Computed values

compound & symmetry & system & expt. & method & remark & result \\
\hline
hexagonal Li$_{4}$Sr & #194 & - & - & WC & doubtful: it includes the strain energy of another functional's geometry & formation energy 0.0 eV per atom \\
monoclinic PtP$_{2}$SnSe$_{6}$ & #5 & -0.5% uniaxial strain along [001] & - & rev-vdW-DF2 & - & calculated smallest direct gap 0.731 eV \\
monoclinic InGa$_{3}$Al$_{2}$N$_{6}$ & #8 & -1% uniaxial strain along [010] & - & PBE & - & electron effective mass 0.19 electron masses \\
orthorhombic YLuAlN$_{3}$ & #44 & at 4 GPa & - & PBE & - & hole mass (harmonic mean over directions) 0.393 m_e \\
AuInS$_{2}$ & - & atomically thin sheet & - & PBE & - & lowest optical phonon at the zone centre (negative if imaginary) 33.19 cm⁻¹ \\
rhombohedral TlPb & #166 & - & - & PBE & - & elastic Debye temperature 93.86 K \\
cubic PtGa$_{2}$ & #225 & on the lattice of PtSn2 & - & PBE & - & bulk modulus 12 GPa \\
monoclinic SnSi$_{5}$Ge$_{6}$ & #8 & +1% uniaxial strain along [010] & - & PBEsol & - & lattice constant a 13.21 Å; lattice constant b 4.030 Å; lattice constant c 11.25 Å; density 4.254 g/cm³; mean distance to the nearest neighbour 2.416 Å; shortest distance from Si to its first shell of neighbours 2.377 Å \\
monoclinic HfTiNi$_{2}$Si$_{4}$ & #6 & -1% uniaxial strain along [100] & - & MACE-MPA-0 (machine-learned potential) & - & energy relative to the unstrained cell 0.673 meV/atom; uniaxial stress, positive in tension -1.501 GPa \\
Ta2O5 & Pmmn & -1.5% biaxial strain in the (010) plane & - & MACE-MPA-0+D3(BJ) (machine-learned potential) & doubtful & energy relative to the unstrained cell 9.523 meV/atom; mean in-plane stress, positive in tension -7.463 GPa \\
Y2GaAlN4 & Pmm2 & - & - & LDA & - & hole mass (harmonic mean over directions) 0.509 m_e \\
tetragonal tantalum(IV) chloride & #124 & - & TaCl4 (phase not stated): formation enthalpy = -168.8 kcal/mol, or -1.464 eV/atom (298 K) & PBEsol & - & formation energy -1.3 eV per atom \\
tetragonal Ba$_{2}$SrZr$_{3}$O$_{9}$ & #123 & - & - & SevenNet-l3i5+D3(BJ) (machine-learned potential) & - & shear modulus (Hill average) 89.15 GPa; Young's modulus (Hill average) 224.3 GPa; Poisson's ratio (Hill average) 0.258; longitudinal speed of sound in a polycrystal 6.878 km/s; transverse speed of sound in a polycrystal 3.929 km/s; elastic Debye temperature 527.6 K \\
wurtzite aluminium antimonide & #186 & +1.2% biaxial strain in the (11-20) plane & AlSb (F-43m): smallest direct gap = 2.22 eV (single crystal, 300 K, p-type, electroreflectance) & HSE06@PBE & - & calculated smallest direct gap 1.457 eV \\
cubic bismuth monotelluride & #225 & +0.5% biaxial strain in the (110) plane & unstrained BiTe (Fm-3m): volume = 33.85 Å³/atom (diffraction) & LDA & - & volume 33 Å³ per atom \\
3R-moly disulfide & - & +1.2% uniaxial strain along [11-20] & - & PBE+D3(BJ) & - & lowest optical phonon at the zone centre (negative if imaginary) 284.5 cm⁻¹ \\